Within r2SCAN+rVV10, the (110) surface of Heusler VMn2Al (space group Fm-3m) (4.1 Å film) (remark: doubtful) is found to have a net magnetic moment of 0.9 μB per atom.
Within PBE+D3(BJ), a free-standing 2D crystal of VOClBr (space group Imm2) (3 layers) is found to have a net magnetic moment of 0.2 μB per atom.
Within PBEsol, a TiVO₄(100) slab (space group Cmmm) (12.9 Å film) is found to have a net magnetic moment of 0.2 μB per atom.
Within PBE, a Cu2Sb-type manganese aluminum germanide(001) slab (space group P4/nmm) (11.7 Å film) is found to have a net magnetic moment of 0.7 μB per atom.
CoAl (space group R-3m) was studied in LDA, where its net magnetic moment equals 0.2 μB per atom.
Within PBE, a RuCoNi(100) slab (space group P2₁/m) (8.7 Å film) is found to have a net magnetic moment of 0.7 μB per atom.
Within PBE, TiCo (space group Pm3̄m) (remark: doubtful) is found to have a net magnetic moment of 0.4 μB per atom.
PdNi₅ (space group P2/m) was studied in PBE, where its net magnetic moment equals 0.6 μB per atom.
Within LDA, a free-standing 2D crystal of CdNiCl₄ (space group C2/m) (1 layer) is found to have a net magnetic moment of 0.3 μB per atom.
Within PBEsol, WVO₄ (space group Cmmm) (remark: not the ground state) is found to have a net magnetic moment of 0.3 μB per atom.
a PtNi₄(100) slab (space group C2/m) (10.8 Å film) was studied in PBEsol, where its net magnetic moment equals 0.6 μB per atom.
VSnSe₄ (space group C2/m) was studied in PBE+D3(BJ), where its net magnetic moment equals 0.1 μB per atom.
a CrZrN₂(110) slab (space group P4/mmm) (8.8 Å film) was studied in PBE, where its net magnetic moment equals 0.7 μB per atom.
Within rSCAN, HfVSe4 (space group C2/m) is found to have a net magnetic moment of 0.2 μB per atom.
A film with its surfaces parallel to the (112̄0) planes of PtNiAl₃ (about 8 Å thick, with Ru for the outermost Al) was studied in PBEsol, where its net magnetic moment equals 0.0 μB per atom.
Within WC, a cobalt(111) slab (space group Fm3̄m) (4.0 Å film) is found to have a net magnetic moment of 1.7 μB per atom.
Within PBE, MnCoBiSb₃ (space group Pm) is found to have a net magnetic moment of 0.4 μB per atom.
a CoCu₃(111) slab (space group Pm3̄m) (8.2 Å film) was studied in PBE, where its net magnetic moment equals 0.3 μB per atom.
Fe₂CoNi (space group P4/mmm) was studied in PBE, where its net magnetic moment equals 1.9 μB per atom.
MnIrGe₂ (space group P6/mmm) was studied in r²SCAN, where its net magnetic moment equals 0.5 μB per atom.
CsMn₂P₂ (space group I4/mmm) was studied in PBEsol, where its net magnetic moment equals 0.7 μB per atom.
A free-standing 2D crystal of TiCrO₂Cl₂ was studied in PBEsol, where its net magnetic moment equals 0.7 μB per atom.
Within LDA, MnFeP₂S₆ (space group C2) is found to have a net magnetic moment of 0.8 μB per atom.
Within PBEsol, a MgFeF₄(010) slab (space group Cmmm) (10.3 Å film) is found to have a net magnetic moment of 0.7 μB per atom.
CoAgCu (space group P3m1) was studied in PBEsol (remark: not the ground state), where its net magnetic moment equals 0.5 μB per atom.
Within r²SCAN, the (010) surface of CrAs (space group Pnma) (5.4 Å film) is found to have a net magnetic moment of 1.5 μB per atom.
Within LDA, L10 NiFe (space group P4/mmm) is found to have a net magnetic moment of 1.5 μB per atom. As measured, Fe0.5Ni0.5 (alloy, Fm-3m) has a saturation moment per atom of 1.69 μB (experimental value quoted from Swartzendruber et al.).
a L10 PdNi(110) slab (7.5 Å film) was studied in PBEsol, where its net magnetic moment equals 0.6 μB per atom.
The (001) surface of Fe2Si (space group I4/mmm) (4.4 Å film) was studied in r²SCAN, where its net magnetic moment equals 1.6 μB per atom.
Ba₂LaRuO₆ (space group R3̄) was studied in r²SCAN, where its net magnetic moment equals 0.3 μB per atom.
Ni9Al2Ge (space group P-3m1) was studied in r²SCAN, where its net magnetic moment equals 0.2 μB per atom.
Within PBEsol, a Nb₂Cr₂CN(010) slab (space group P2₁/m) (7.6 Å film) (remark: doubtful) is found to have a net magnetic moment of 0.2 μB per atom.